Simulation summary

Q: What does a learned potential, quasi-harmonic to first order, on a structure that the potential relaxed and DFT didn't give for Pd6Ca5Ge6 (No. 229)?
A: The αc (300 K, MLIP) is 13.1 10⁻⁶/K.

Q: What does DFT (r2SCAN) give for PdSrC3 (No. 191)?
A: The total magnetic moment per atom is 0.00 μ_B/atom.

Task: estimate the r2SCAN with independent particles and r2SCAN's gap result for Ga6S7 (No. 164) (gap: own, wavelength: 1550, thickness: 500).
Answer: spread in the absorption edge across light polarizations 0.08 eV, optical absorption coefficient α at 1550 nm 0.00 per μm, maximum theoretical power conversion efficiency (PCE) of a solar absorber layer 500 nm thick 7.7 % and high-frequency dielectric constant ε∞ in the independent-particle approximation 6.45

Q: What does DFT (r2SCAN) give for CoAlSi (P4/nmm)?
A: The volume per atom is 13.6 Å³/atom.

Task: estimate the DFT (r2SCAN) result for Sn2PtPd (No. 164).
Answer: ρ(300 K) 9.0 μΩ cm

Q: What does DFT (r2SCAN) give for ZnP4O11 (No. 14)?
A: The static dielectric constant κ is 5.4.

Task: estimate the DFT (r2SCAN) result for In2Mg3Na (No. 123).
Answer: formation energy -0.12 eV/atom

Task: estimate the r2SCAN, of the electrons alone, at long wavelengths result for PdRb2Se2 (No. 71).
Answer: n_max − n_min 1.002 and optical refractive index 2.389

Task: estimate the hybrid DFT (HSE06) result for NaInSi2O6 (C2/c).
Answer: volume per atom 11.7 Å³/atom
Measurements on it find a volume of 11.59 Å³/atom (diffraction).

Task: estimate the DFT (r2SCAN) result for Sc2ON (No. 166).
Answer: r2SCAN electron-phonon resistivity at room temperature in the lowest-resistivity direction 10.35 μΩ cm, resistivity ratio of the least conductive to the most conductive direction at the r2SCAN level 1.3, electron-phonon resistivity at 77 K in the Ziman approximation 0.33 μΩ cm, r2SCAN relative temperature coefficient of the electron-phonon resistivity, d(ln ρ)/dT, at room temperature 0.50 % per K, electron transport lifetime τtr at room temperature (Drude model, r2SCAN) 13.3 fs and ħω_p (r²SCAN) 5.73 eV

Task: estimate the r2SCAN, an upper bound result for GeF2 (P212121).
Answer: potential well depth ΔE of the polar state 0.0 meV per atom and polarisation switching energy barrier Eb 0.0 meV per atom

Q: What does G0W0 from r2SCAN give for MoS2 (No. 187) (start: r²SCAN)?
A: The minimum direct G0W0 band gap (r2SCAN starting point) is 2.11 eV and the smallest vertical gap minus band gap by single-shot GW on r2SCAN orbitals is 0.38 eV.

Task: estimate the PBEsol, for one domain at 0 K result for NaZnPO4 (I-4).
Answer: absolute c-axis piezoelectric strain coefficient d33 0.0 pC/N

Task: estimate the PBEsol, on the structure from r2SCAN result for NiSi3P4 (No. 121).
Answer: ε∞ (PBEsol) 18.68

Task: estimate the DFT (r2SCAN) result for CaC6 (No. 166).
Answer: volume per atom 10.3 Å³/atom

Q: What does evGW0 from PBE give for CaNH (No. 160)?
A: The Eg^dir (evGW₀) is 4.64 eV.